DFT results

ordered Mo0.5W0.5Ru2Ni2 (#38) was studied in MACE-MPA-0 (machine-learned potential), where its volume equals 13.3 Å³/atom.
Within MACE-MPA-0 (machine-learned potential), ordered Al0.5Ga0.5O (#44) is found to have a volume of 13.2 Å³/atom.
Within r2SCAN, BaCF (#12) is found to have a volume of 21.5 Å³/atom.
Within PBEsol, Rh2CuAl3 (#123) is found to have a volume of 13.1 Å³/atom.
Sr2PtZn (#11) was studied in PET-OMAD-S (machine-learned potential), where its volume equals 27.4 Å³/atom.
marrite (AgPbAsS3) was studied in HSE06, where its volume equals 24.1 Å³/atom. In experiments on it, the volume is 22.90 Å³/atom (diffraction).
HfNi2B2 (#139) was studied in PET-OMat-S (machine-learned potential), where its volume equals 10.3 Å³/atom.
SnSi2O6 (#21) was studied in SG4, where its volume equals 16.3 Å³/atom.